Within r2SCAN0, Ba2B6O9(OH)4 (P21) (on the r2SCAN structure) is found to have a calculated direct gap Eg^dir of 8.32 eV. When CuGaO2 (Pna21) is measured, the band gap is 1.47 eV (powder, diffuse reflectance absorption edge). delafossite CuGaO2 (R-3m, no. 166) was studied in revPBE, where its calculated direct gap Eg^dir equals 1.38 eV. Within QSGW, rhombohedral InNaSe2 (R-3m, no. 166) (single point on the r2SCAN geometry) is found to have a calculated direct gap Eg^dir of 2.82 eV. Within vdW-DF-cx, half-Heusler HfPdSn is found to have a calculated direct gap Eg^dir of 1.27 eV. In the lab, CdCs2Ge3Se8 (P212121) shows a band gap of 2.49 eV (orthorhombic). Within RPBE, orthorhombic CdCs2Ge3Se8 (P212121, no. 19) (remark: it relaxed far from the starting structure) is found to have a calculated direct gap Eg^dir of 1.65 eV. Within vdW-DF3-opt2, antifluorite Na2Se (Fm-3m, no. 225) is found to have a calculated direct gap Eg^dir of 1.97 eV. CdSb-type AsZn was studied in revTPSS, where its calculated direct gap Eg^dir equals 0.78 eV. In experiments on Br9Cs3Sb2 (P-3m1), the optical gap is 2.3 eV (powder). Within HISS, trigonal Br9Cs3Sb2 (P-3m1, no. 164) (after r2SCAN+rVV10 structural relaxation) is found to have a calculated direct gap Eg^dir of 2.60 eV. Measurements on FeP4 (P21/c) find a band gap of 0.32 eV (monoclinic, 300 K, thermal gap, twice the resistivity activation energy, resistivity vs temperature). Within revTPSS, alpha-FeP4 (P21/c) is found to have a calculated direct gap Eg^dir of 1.06 eV. Experiment gives F3In (R-3c) a band gap of 8.2 eV. rhombohedral F3In (R-3c, no. 167) was studied in rVV10, where its calculated direct gap Eg^dir equals 3.85 eV. In the lab, NaO5V2 (Pmmn) shows an optical gap of 0.9 eV (single crystal, 300 K, ellipsometry). Within B3LYP, α′-NaO5V2 is found to have a calculated direct gap Eg^dir of 1.91 eV. Within r2SCANh, cubic HfPtSn (F-43m, no. 216) is found to have a calculated direct gap Eg^dir of 2.66 eV. orthorhombic ordered GaSn0.5Ge0.5S3 (Fdd2, no. 43) was studied in RPBE, where its calculated direct gap Eg^dir equals 0.95 eV. Measurements on Cl9Cs3Sb2 (orthorhombic beta phase, Pnma) find an optical gap of 2.98 eV (UV-vis diffuse reflectance). trigonal Cl9Cs3Sb2 (P321, no. 150) was studied in rVV10, where its calculated direct gap Eg^dir equals 2.28 eV. monoclinic CuP2 (P21/c, no. 14) was studied in HSEsol, where its calculated direct gap Eg^dir equals 1.54 eV. tetragonal NaO10Te4Y (P42/nbc, no. 133) was studied in r2SCAN0, where its calculated direct gap Eg^dir equals 5.70 eV. Within HISS, monoclinic Ba2O11Te2V2 (P21/m, no. 11) (single point on the r2SCAN geometry) is found to have a calculated direct gap Eg^dir of 5.18 eV. Measurements on LuMnO3 (P63cm) find a smallest direct gap of 1.5 eV (film, direct Tauc plot). Within optB88-vdW, hexagonal LuMnO3 (P63cm, no. 185) is found to have a calculated direct gap Eg^dir of 0.62 eV. As measured, Te (P3121) has a band gap of 0.32 eV (300 K, direct). Within PBE0, Te-I (after r2SCAN+rVV10 structural relaxation) is found to have a calculated direct gap Eg^dir of 1.20 eV. When CrSi2 (P6222) is measured, the smallest direct gap is 0.67 eV (optical absorption). C40 CrSi2 was studied in PBE+D3, where its calculated direct gap Eg^dir equals 0.57 eV. In experiments on CuAlS2 (I-42d), the band gap is 3.46 eV (chalcopyrite). Within PBE0, chalcopyrite CuAlS2 (I-42d) is found to have a calculated direct gap Eg^dir of 3.85 eV. When Br5RbSn2 (I4/mcm) is measured, the optical gap is 3.08 eV (powder, 295 K, diffuse reflectance). tetragonal Br5RbSn2 (I4/mcm, no. 140) (after r2SCAN+rVV10 structural relaxation) was studied in r2SCAN0, where its calculated direct gap Eg^dir equals 4.15 eV. In the lab, BaCuTeF (P4/nmm) shows a band gap of 2.3 eV (P4/nmm, 298 K, bulk). Within r2SCANh, BaCuTeF (P4/nmm) is found to have a calculated direct gap Eg^dir of 1.88 eV. monoclinic B3Ca5FO9 (Cm, no. 8) (single point on the r2SCAN geometry) was studied in G₀W₀@HSE06, where its calculated direct gap Eg^dir equals 7.79 eV.